DFT results

formula  space group  system  theory  cell volume per atom [Å³/atom]  measured
monoclinic PbIn₂S₄  C2/m  non-spin-polarized  DFT-r2SCAN  25.1  PbIn2S4 (Pnma): volume 22.13 Å³/atom (diffraction)
orthorhombic Sc₄As₃S  Cmmm  -  DFT-r2SCAN  19.8  -
monoclinic GdBi₄O₈  Cm  -  DFT-r2SCAN  16.4  -
tetragonal hafnium silicon telluride (HfSiTe)  P4/nmm  -  vdW-DF-cx  21.2  volume 21.84 Å³/atom (diffraction)
rhombohedral ZnIn₂SnO₆  R3  -  DFT-r2SCAN  12.1  -
tetragonal Rh₂TiGe  I4/mmm  -  DFT-r2SCAN  14.1  -
orthorhombic Y₂NiAu  Amm2  -  DFT-r2SCAN  22.1  -
orthorhombic Li₄Sn₂H  Cmmm  -  DFT-r2SCAN  16.5  -
monoclinic Nb₅Se₈  C2/m  -  DFT (LDA)  19.5  -
monoclinic Cd₂Sn₂AsP₃  C2  -  r²SCAN+rVV10  25.9  -
tetragonal lithium nickel vanadate (LiNiVO₄)  P4₁22  -  r²SCAN+U  9.8  -
tetragonal Hf₂TiO₆  P4₂/mnm  -  DFT-r2SCAN  11.8  -
orthorhombic Sr₂LaCu₄O₈  Cmmm  -  DFT-r2SCAN  13.2  -
NaBeSb  P63/mmc  -  DFT-HSE06  23.1  volume 23.10 Å³/atom (diffraction)
L12 Zr₃In  -  -  DFT-r2SCAN  22.3  volume 22.18 Å³/atom (diffraction)
orthorhombic La₅CoGa₂  Pbam  -  r²SCAN+rVV10  28.5  -